Simulation summary

Compound	Space group	Case	experimental value	Functional	Conduction band minimum below the vacuum level [eV]
ZnO	F-43m	(110) surface, 8.2 Å film	ZnO (P63mc): electron affinity = 4.17 eV (conduction band minimum relative to vacuum)	DFT-PBE	4.71
BrFNa2(110) surface	P4/mmm, no. 123	14.0 Å slab	-	HSE06@PBE	1.81
Pb2STe(11-20) surface	R-3m, no. 166	8.7 Å slab	-	DFT-r2SCAN	3.48
MgO4Zn3(11-20) surface	R3m, no. 160	8.1 Å slab	-	DFT-PBEsol	4.20
Bi2Sb2SeTe5	-	atomically thin sheet	-	DFT (LDA)	4.67
wurtzite GaN(10-10) surface	-	11.0 Å slab	electron affinity = 4.06 eV ((10-10) face, scanning tunnelling spectroscopy in vacuum)	r2SCAN+rVV10	3.98
AgTeTl(010) surface	Pnma, no. 62	4.8 Å slab	-	DFT-PBEsol	3.59
In2O7Si2(110) surface	C2/m, no. 12	15.7 Å slab	-	HSE06@PBE	4.73
orthorhombic CaCl2	Pnnm	(001) surface, 10.3 Å film	-	DFT-PBEsol	1.71
w-AlN(10-10) surface	-	10.8 Å slab	AlN (wurtzite, P63mc): electron affinity = 1.9 eV (298 K)	PBE0@PBE	2.37
SiSn	P-6m2	(0001) surface, 7.0 Å film, hydrogen-capped	-	DFT-r2SCAN	3.90
2H beta-GaSe	-	atomically thin sheet, 4 layers thick	GaSe (phase not stated): electron affinity = 3.35 eV	PBEsol+D3(BJ)	4.18
AlP	-	atomically thin sheet	-	DFT (LDA)	3.23
GeO4Sn(010) surface	Cmmm, no. 65	6.6 Å slab	-	DFT-PBE	6.42
Bi2GeTe4	R-3m, no. 166	atomically thin sheet, 2 layers thick	-	r2SCAN+rVV10	4.18
beta-NaS	P63/mmc	(11-20) surface, 9.0 Å film	-	DFT-PBE	2.67